Pb5ZnS5Te (Cm) by DFT (PBEsol) (remark: without LO-TO splitting) -> highest phonon wavenumber at q = 0 (without LO–TO splitting) 311 cm^-1
Ta2WZrC4 (Cmmm) by MACE-MPA-0 (machine-learned potential) (remark: without LO-TO splitting) -> highest phonon wavenumber at q = 0 (without LO–TO splitting) 666 cm^-1
cubic ZnTe, [001]–[110] shear strain: +1.5% by r2SCAN meta-GGA (remark: without LO-TO splitting) -> highest phonon wavenumber at q = 0 (without LO–TO splitting) 178 cm^-1 [experiment: unstrained ZnTe (zinc blende, F-43m): highest zone-centre phonon = 177 cm⁻¹ (single crystal, 300 K, off-resonance Raman)]
Rb2Cd2H4ClF (I4/mmm) by rVV10 (remark: without LO-TO splitting) -> highest phonon wavenumber at q = 0 (without LO–TO splitting) 1046 cm^-1
MgSe (P4_2/mnm), pressurized to 3 GPa by r2SCAN meta-GGA (remark: without LO-TO splitting) -> highest phonon wavenumber at q = 0 (without LO–TO splitting) 335 cm^-1
ScGe2NbO8 (I-4) by CAM-B3LYP (remark: without LO-TO splitting) -> highest phonon wavenumber at q = 0 (without LO–TO splitting) 839 cm^-1
B2 RhGa (Pm-3m) by AM05 (remark: without LO-TO splitting) -> highest phonon wavenumber at q = 0 (without LO–TO splitting) 198 cm^-1
Pd3Ge (Pm-3m), lattice fixed to that of Pd3Sn by HISS (remark: without LO-TO splitting) -> highest phonon wavenumber at q = 0 (without LO–TO splitting) 190 cm^-1
TiS2 (P42/mnm), at 4 GPa by HSE06 hybrid DFT (remark: without LO-TO splitting) -> highest phonon wavenumber at q = 0 (without LO–TO splitting) 436 cm^-1
Hg2GeTe4 (I-4), [001]–[100] shear strain: +3.38% by MACE-MPA-0+D3(BJ) (machine-learned potential) (remark: without LO-TO splitting) -> highest phonon wavenumber at q = 0 (without LO–TO splitting) 200 cm^-1
AuNiIn (F-43m) by r2SCAN meta-GGA (remark: without LO-TO splitting) -> highest phonon wavenumber at q = 0 (without LO–TO splitting) 169 cm^-1
BaCu4As2 (R-3m) by r2SCAN meta-GGA (remark: without LO-TO splitting) -> highest phonon wavenumber at q = 0 (without LO–TO splitting) 201 cm^-1
W3Te5S (Cm) by r2SCAN+rVV10 (remark: without LO-TO splitting) -> highest phonon wavenumber at q = 0 (without LO–TO splitting) 363 cm^-1
Ca4SeS5 (Cm) by r2SCAN meta-GGA (remark: without LO-TO splitting) -> highest phonon wavenumber at q = 0 (without LO–TO splitting) 412 cm^-1
NbRu5 (P-62m) by HSE06 hybrid DFT (remark: without LO-TO splitting) -> highest phonon wavenumber at q = 0 (without LO–TO splitting) 233 cm^-1
Pb3SnS2Se2 (Cmmm), pressurized to 6 GPa by r2SCAN meta-GGA (remark: without LO-TO splitting) -> highest phonon wavenumber at q = 0 (without LO–TO splitting) 244 cm^-1
B5N2P2As (I-4m2), pressurized to 2.5 GPa by r2SCAN meta-GGA (remark: without LO-TO splitting) -> highest phonon wavenumber at q = 0 (without LO–TO splitting) 950 cm^-1
YZnGa (P6_3mc), pressurized to 4 GPa by HSE06 hybrid DFT (remark: without LO-TO splitting) -> highest phonon wavenumber at q = 0 (without LO–TO splitting) 228 cm^-1
BeAg2PbTe4 (I-42m) by PET-OMAD-S (machine-learned potential) (remark: without LO-TO splitting) -> highest phonon wavenumber at q = 0 (without LO–TO splitting) 470 cm^-1
Al2CO (I-42d), [100] axis strained uniaxially by -2% by r2SCAN meta-GGA (remark: without LO-TO splitting) -> highest phonon wavenumber at q = 0 (without LO–TO splitting) 836 cm^-1
SrCaSc4O8 (F-43m) by HSE06 hybrid DFT (remark: without LO-TO splitting) -> highest phonon wavenumber at q = 0 (without LO–TO splitting) 652 cm^-1
SrPbCdO2ICl (Cm) by r2SCAN meta-GGA (remark: without LO-TO splitting) -> highest phonon wavenumber at q = 0 (without LO–TO splitting) 511 cm^-1
PbSi3CGe3 (Pmm2) by HSE06 hybrid DFT (remark: without LO-TO splitting) -> highest phonon wavenumber at q = 0 (without LO–TO splitting) 762 cm^-1
BaSrPtGa (R3m) by HSE06 hybrid DFT (remark: without LO-TO splitting) -> highest phonon wavenumber at q = 0 (without LO–TO splitting) 175 cm^-1